Calculated properties

## alpha-LaB₃O₆
HSE06 results
formation enthalpy: -2.89 eV atom⁻¹

## hexagonal MnNiGe (P63/mmc)
r²SCAN results
formation enthalpy: -0.29 eV atom⁻¹

## orthorhombic Mn₂SbO₂(AsO₄) (Pnma, No. 62)
HSE06 results
calculated energy band gap: 3.56 eV

## monoclinic SrNiPdBi₂ (10-1) (P2₁/m, No. 11), spin-unpolarized
r²SCAN results
E_vac − E_F: 3.10 eV

## Sm3Co2Ge4 (C2/m)
PBEsol+DMFT at 600 K with a fixed double counting, paramagnetic results
remark: 4f levels left out; 4f moments left out
gap in the paramagnetic DMFT spectral function: 0.0 eV
DFT+DMFT mass enhancement factor: 1.28
DMFT Sommerfeld coefficient per mole of formula units: 16.9 mJ/(mol K²)
DMFT instantaneous local magnetic moment: 1.469 Bohr magnetons
long-time local moment from DMFT: 0.31 Bohr magnetons

## orthorhombic PrSn₂ (010) (Cmmm, No. 65)
r2SCAN+rVV10 results
E_vac − E_F: 3.54 eV

## monoclinic La₃Rh₂In₃ (C2/m, No. 12)
r²SCAN results
net spin moment: 0.00 μ_B/atom

## tetragonal TiCoPt₂ (P4/mmm, No. 123)
r²SCAN results
calculated energy band gap: 0.00 eV

## trigonal MgCdSeS (P3m1, No. 156)
HSEsol results
formation enthalpy: -1.12 eV atom⁻¹

## hexagonal Zr₅CuBi₃ (P6₃/mcm, No. 193)
r²SCAN results
G: 62 GPa
Young's modulus: 158 GPa

## triclinic Zr₆ZnO (1-11) (P-1, No. 2)
r²SCAN results
E_surf: 1.72 J/m^2

## hexagonal Zr₂RuAl₃ (P6₃/mmc, No. 194)
r²SCAN results
G: 92 GPa
Young's modulus: 228 GPa

## C15 CaPt₂ (331) (Fd-3m, No. 227)
r²SCAN results
E_surf: 1.44 J/m^2

## tetragonal Zn₂GeS₄ (I-42m, No. 121)
HSE06 results
net spin moment: 0.00 μ_B/atom

## Ba5OS4 (I4)
r²SCAN results
mean atomic volume: 31.0 Å3/atom

## hexagonal LiBaP (10-11) (P6₃/mmc, No. 194)
r²SCAN results
remark: may be polar
E_surf: 0.86 J/m^2

## tetragonal Sm₂Ru₅Ga₉ (001) (I4/mmm, No. 139)
r²SCAN results
E_surf: 1.55 J/m^2

## orthorhombic BaRh₂Ge₄S₆ (Pbca, No. 61)
AMSET (on r2SCAN's bands) results
electron drift mobility in the PV cell: 34.7 cm² V⁻¹ s⁻¹
hole mobility μ_p in the solar cell: 28.3 cm² V⁻¹ s⁻¹

## olivine LiNiPO₄
r2SCAN+U results
calculated minimum direct energy gap: 4.39 eV
expt.: optical gap = 5.1 eV (powder, main absorption edge in diffuse reflectance)

## ludwigite-type Ni₂FeO₂(BO₃)
r2SCAN+U results
calculated density: 5.16 g/cm³
decomposition energy (negative if stable): -20 meV/atom
expt.: density = 5.19 g/cm³ (bonaccordite)

## monoclinic ThNb₂C₂ (11-1) (C2/c, No. 15)
r²SCAN results
E_vac − E_F: 2.57 eV

## monoclinic SrLaO₂(O₂) (Cm, No. 8)
HSE06 results
calculated minimum direct energy gap: 2.08 eV

## NaMnCrF6 (P321)
r2SCAN+U results
G: 22 GPa
Young's modulus: 59 GPa

## monoclinic K₂CaP₂O₆ (C2/m, No. 12)
HSE06 results
calculated energy band gap: 6.57 eV